magnesium chromite (MgCr₂O₄) in Cmcm by rev-vdW-DF2 => mean atomic volume 9.3 Å³ per atom; vs measured: MgCr2O4 (Fd-3m): volume = 10.33 Å³/atom (diffraction)